Calculated properties

CuFr2I6Mo (Fm-3m), at 1 GPa by PBE0 (remark: not the ground state; without LO-TO splitting) → highest Γ-point phonon frequency 179 cm^-1
Ni6WZn (P4/mmm) by HSE (remark: without LO-TO splitting) → highest Γ-point phonon frequency 282 cm^-1
CuMnNi (I4mm) by MACE-MPA-0 (machine-learned potential) (remark: doubtful: the cell is unstable against strain in DFT) → elastic constant C44 95.09 GPa, Poisson's ratio (Hill) 0.385
NbO7Sc2V (Cm) by DFT-LDA (remark: doubtful: it includes the strain energy of another functional's geometry) → energy of mixing ΔE_mix (reference states: Sc2V2O7 and Sc2Nb2O7, both in space group C2/m) 1.358 meV/atom
MgSb2Si (Cm) by r²SCAN → D(E) averaged from about 0.2 eV below to about 0.2 eV above EF 0.069 states/eV per atom
monoclinic tungsten diphosphide, -3% biaxial strain in the (100) plane by r²SCAN (remark: without LO-TO splitting) → highest Γ-point phonon frequency 486 cm^-1; vs observed: unstrained WP2 (C2/m): highest zone-centre phonon = 508 cm⁻¹ (single crystal, Raman scattering)
ordered GaAs0.25P0.75 (P-43m) by HSE (remark: doubtful: it includes the strain energy of another functional's geometry) → energy of mixing ΔE_mix (reference states: GaP and GaAs, both in space group F-43m) 6.025 meV/atom
ordered Cd0.6Zn0.4Se0.6S0.2Te0.2 (Cm), +1% uniaxial strain along [010] by rev-vdW-DF2 → V/N 27.5 Å3/atom
ordered Ba0.5Sr0.5Cd2ZnAg (Amm2) by HSE → bulk modulus B 40 GPa
BaCu2O2 (I41/amd) by DFT-LDA → V/N 15.5 Å3/atom; vs observed: volume = 16.48 Å³/atom (diffraction)
BeBi2Cs4 (R-3m) by PET-OMat-S (machine-learned potential) → V/N 54.5 Å3/atom
LuS4Ta (C2/c), +1.5% uniaxial strain along [001] by HSE12+SOC → lowest zone-center optical phonon frequency (negative if imaginary) 70.11 cm^-1